Formula, Symmetry, System, Method, Remark, Cell volume per atom [Å3/atom], observed
InGaNAs, P3m1, -, PBEsol, -, 18.9, -
PbSi2N4, I-42d, -, RPBE, -, 12.3, -
Ta3W2Pt5, P4/mmm, -, WC, -, 15.6, -
baddeleyite-type NbNO, -, -1.5% biaxial strain parallel to (001), MACE-MPA-0 (machine-learned potential), -, 11.0, unstrained NbNO (P21/c): volume = 10.65 Å³/atom (diffraction)
MgSnS2, P4mm, at 1 GPa, LDA, -, 21.9, -
V3Co2NiSi3, P3m1, +0.8% uniaxial strain along [1-100], r2SCAN, -, 13.3, -
W7Ta, C2/m, -, GFN1-xTB (tight binding), -, 16.6, -
TiWO5, Pm, uniaxial [001] strain of -1.2%, PBEsol, -, 11.8, -
Ni3O4 spinel, -, -, PET-OMAD-S (machine-learned potential), -, 9.2, -
Mn3AuZn2, Cmmm, -, PBEsol, -, 13.8, -
LaBiAl2O6, R32, +0.75% biaxial strain parallel to (0001), PET-OMAD-S (machine-learned potential), -, 11.0, -
SiGe3, P3m1, +1.5% biaxial strain parallel to (0001), Tersoff (force field), -, 22.5, -
Ag3CuIn8, C222, -3% biaxial strain parallel to (001), PBE, -, 21.6, -
ZrTaC2, Pmm2, -, PBE, -, 12.6, -
rhombohedral BiFeO3, R3c, +3% uniaxial strain along [0001], r2SCAN, not the ground state, 12.9, "unstrained BiFeO3 (R3c): volume = 12.46 Å³/atom (298 K, diffraction)"
Bi2RuFeO6, Pmm2, -, MACE-MPA-0 (machine-learned potential), -, 14.6, -
CdHgTe2, P3m1, +2% biaxial strain parallel to (0001), LDA, -, 34.6, -
Li2CaSiO4, I-42m, under 5 GPa, PET-MAD-S 1.6 (machine-learned potential), -, 9.7, Li2CaSiO4 (I-42m) at ambient pressure: volume = 10.33 Å³/atom (diffraction)
alpha-Ge3N4, -, -, LDA, -, 12.0, -
In6Ga6TeS2Se9, P31m, +1.2% biaxial strain in the (0001) plane, PBE+D3(BJ), -, 27.5, -
B-V2O5, C2/c, -, PET-OMat-S (machine-learned potential), -, 10.7, V2O5 (Pmmn): volume = 12.65 Å³/atom (diffraction)
CdHgO2, P4/mmm, -, LDA, -, 13.3, CdHgO2 (C2/m): volume = 15.04 Å³/atom (diffraction)
InAl5P2As4, Pmm2, -, SevenNet-l3i5 (machine-learned potential), -, 23.5, -
Pt4CuAl10, I4/mmm, +2.4% uniaxial strain along [110], SevenNet-l3i5 (machine-learned potential), -, 17.3, -